First-principles data

1. Ge<sub>2</sub>BiSbTe<sub>5</sub> (P3m1, #156): r²SCAN calculated band gap 0.40 eV
2. W<sub>4</sub>Se<sub>3</sub>Te<sub>5</sub> (P3m1, #156), +1.6% (0001) biaxial strain: HSE06@PBE calculated band gap 0.98 eV
3. In2AsSb (C222), -1% uniaxial strain along [100]: DFT-LDA calculated band gap 0.00 eV [measured: InAs0.50Sb0.50 (alloy, zinc blende, F-43m): band gap 0.11 eV (film, 5 K, magneto-infrared transmission)]
4. SnSi5 (P3m1), +3.6% shear strain between [0001] and [11-20]: HSE calculated band gap 0.42 eV
5. Ni<sub>2</sub>Hf<sub>2</sub>GeSi<sub>3</sub> (Pm, #6): r²SCAN calculated band gap 0.00 eV
6. magnesium zinc chloride MgZnCl<sub>4</sub> (Cmmm, #65): GW (G0W0@PBE) calculated band gap 5.65 eV
7. barium lead tin oxide Ba<sub>2</sub>PbSnO<sub>6</sub> (Fm-3m, #225): RPBE calculated band gap 0.00 eV
8. PdNiZn2 (Pmmm), +3.6% shear strain between [100] and [001]: optB88-vdW calculated band gap 0.00 eV